With DFT-r2SCAN, we obtain for a neutral Se-on-P antisite in AlPSe4 (space group C2, #5) (36-atom cell, from the pure elements) (remark: doubtful: it includes the strain energy of another functional's geometry) an energy of formation of 2.44 eV.

With DFT-PBEsol, we obtain for the (11-20) facet of CsNiCl3 (cesium nickel trichloride) (space group P6_3/mmc, #194) (7.1 Å film) a largest on-site spin moment of 1.434 μB.

Calculations on the neutral Sc vacancy (6-fold site) in ScGaO3 (space group Cm, #8) (30-atom cell, from the pure elements) with DFT-PBE yield an energy of formation of 11.90 eV.

Calculations on the (11-20) surface of Cd2SSe (space group P3m1) (6.3 Å film) with DFT-r2SCAN yield a surface energy γ of 0.39 J m⁻².

Calculations on the (100) TiAl2 surface (space group Cmmm, #65) (3.9 Å film) with DFT-PBEsol yield an E_vac − E_F of 4.22 eV.

With DFT-PBEsol, we obtain for the (100) surface of beta-Ga2O3 (space group C2/m) (6.0 Å film) an ionization potential of 7.10 eV.

With DFT-PBE, we obtain for the (110) surface of Nb2WMo2 (space group C2/m) (12.7 Å film) a D(E) averaged from about 0.2 eV below to about 0.2 eV above E_F of 0.775 states/eV per atom.

Calculations on HfMoP2 (space group Imm2, #44) with PET-OMat-S (machine-learned potential) yield an incompressibility of 170 GPa.

With DFT-PBEsol, we obtain for ordered Sn0.5Si0.5 (space group R3m, #160) a D(E) averaged from about 0.4 eV below to about 0.4 eV above E_F of 0.195 states/eV per atom.

Calculations on the (110) surface of fluorite CdF2 (space group Fm-3m) (15.2 Å film) with PBE0@PBE yield an ionization potential of 9.44 eV. Experiment gives CdF2 (Fm-3m) an ionisation energy of 11.7 eV (photoemission threshold, Ar-sputtered and annealed surface, UPS).

Calculations on FeTeS (space group Pmn2_1, #31) with DFT-PBE yield a computed band gap of 0.37 eV.

Calculations on the (001) Co2Cu3 surface (space group Immm, #71) (18.4 Å film) with DFT-PBEsol yield a net magnetization of 0.68 μ_B/atom.

Calculations on a neutral Pd vacancy in Mn2IrPd (space group C2/m) (32-atom cell, from the pure elements) with PET-OMat-S (machine-learned potential) yield an energy of formation of 1.88 eV.

Calculations on Au substituting for Pt (12-fold site) in Pt5HgP (space group P4/mmm) (1 in 20) with DFT-r2SCAN yield a length of lattice vector a of 3.946 Å, a c-axis length of 7.184 Å, a ⟨d⟩ from the doped site to its 12 NNs of 2.900 Å and a ΔV/V (per-atom volumes) of 0.456 %.

With DFT (LDA), we obtain for the (11-20) CdPb surface (space group R-3m, #166) (11.8 Å film) an E_vac − E_F of 4.07 eV.

Calculations on an Al substitutional on C (site 1 of 3) in C3GeSi6 (space group Cm, #8) (1 in 9) with DFT-PBEsol yield a substitution energy E_sub of 1.25 eV.

With DFT-r2SCAN, we obtain for a neutral Au interstitial in SrAu2O4 (space group I41/a) (28-atom cell, from the pure elements) (remark: doubtful) an energy of formation of 4.99 eV.

Calculations on a two-dimensional (2D) nanosheet of PtSSe (space group P2_1/m, #11) (1 layer) with PBE+D3(BJ) yield a cleaving energy of 0.59 J m⁻².

Calculations on LiMg4B3N6 (space group Im-3m) with PET-OMat-S (machine-learned potential) yield a Hill shear modulus of 50.81 GPa, a Young's modulus E in the Hill approximation of 129.3 GPa, a c11 of 199.0 GPa, a c12 of 42.64 GPa, a c44 of 37.82 GPa and a highest zone-center phonon frequency of the computed cell of 1858 cm^-1.

With DFT-PBEsol, we obtain for the (100) orthorhombic osmium diboride surface (8.6 Å film) an E_vac − E_F of 5.16 eV.

With DFT-HSE06, we obtain for the (110) facet of CaB6 (calcium hexaboride) (space group Pm-3m, #221) (14.7 Å film) a computed band gap of 0.00 eV. As measured, bulk CaB6 (cubic hexaboride, Pm-3m) has a band gap of 1.15 eV (single crystal, ARPES combined with RIXS and x-ray absorption).

Calculations on ScCdGaC2 (space group P-4m2) with DFT-PBEsol yield a volume of 15.2 Å^3/atom.

With DFT-PBEsol, we obtain for K2AgAuO4 (space group P-1, #2) (remark: doubtful: the gap is so narrow that the bands may be inverted) an electron effective mass of 0.72 m0.

Calculations on ZrTi2N3 (space group Immm, #71) with DFT-PBEsol yield a D(E) averaged from about 0.2 eV below to about 0.2 eV above E_F of 0.419 states/eV per atom.